Computed values

1. Mo2S3Se in P3m1, trigonal: HSEsol calculated band gap 1.2 eV; vs observed: Mo2S3Se (alloy, P63/mmc): optical gap 1.79 eV (1 layer, photoluminescence)
2. InAl2F9 in P4/mmm, tetragonal: HSE06@PBE calculated band gap 6.8 eV
3. Na3LiS4 in P-3m1, trigonal: MS2 calculated band gap 2.0 eV
4. indium(II) telluride, free-standing 2D crystal, under an in-plane biaxial strain of +0.5%: DFT (PBE) calculated band gap 1.3 eV
5. PbCdS2 in R3m: GLLB-SC calculated band gap 2.7 eV
6. magnesium titanium trioxide in P4mm, tetragonal: GW (G0W0@PBE) calculated band gap 4.6 eV; vs observed: MgTiO3 (R-3): band gap 3.7 eV (298 K)
7. Cs2PtCl6 in Fm-3m, +1.5% uniaxial strain along [001]: AM05 calculated band gap 1.9 eV; vs observed: unstrained Cs2PtCl6 (Fm-3m): optical gap 2.16 eV (powder)
8. cubic spinel trigermanium tetranitride, [001] axis strained uniaxially by +3%: HSE06@PBE calculated band gap 3.1 eV